Calculated properties

[r2SCAN+rVV10] Cu3KTe2 in #12: density = 5.90 g/cm³, energy above competing phases = 25 meV/atom, cohesive energy = 3.44 eV/atom
[r²SCAN] BaSi2O5 in Pmn21: volume = 15 Å³/atom; vs experiment: BaSi2O5 (Pnma): volume = 15.05 Å³/atom (diffraction)
[PBEsol] GaN: GaN with 1 C, 1 Mg and 1 H added, and 1 Ga and 1 N removed, in charge state −1, structure ed9249: energy from the start = -1.74 eV
[r²SCAN] ordered Ge0.25Si0.75O2 in #154: density = 3.07 g/cm³, energy above competing phases = 22 meV/atom, cohesive energy = 6.08 eV/atom
[r²SCAN] Sc5CO4 in I4/m: net magnetic moment = 0.0 μB/atom
[r²SCAN] (001) BiNi2PbY2 surface in #115: adsorption energy of whole CH4 in r2SCAN = -0.17 eV
[r2SCAN+rVV10] Cl4InTl3 in #221: formation energy = -1.1 eV/atom
[r2SCAN+rVV10] GeRhZr in #62: formation energy = -1.0 eV/atom
[HSE] CsCuAu2S2 in P-31m: computed least direct gap = 2.96 eV
[r2SCAN+rVV10] CdBr in P-3m1: net magnetic moment = 0.0 μB/atom
[r²SCAN] (100) Ir2OsRe surface in #51: work function = 5.4 eV
[r²SCAN] CaGeLaPt in #38: formation energy = -1.0 eV/atom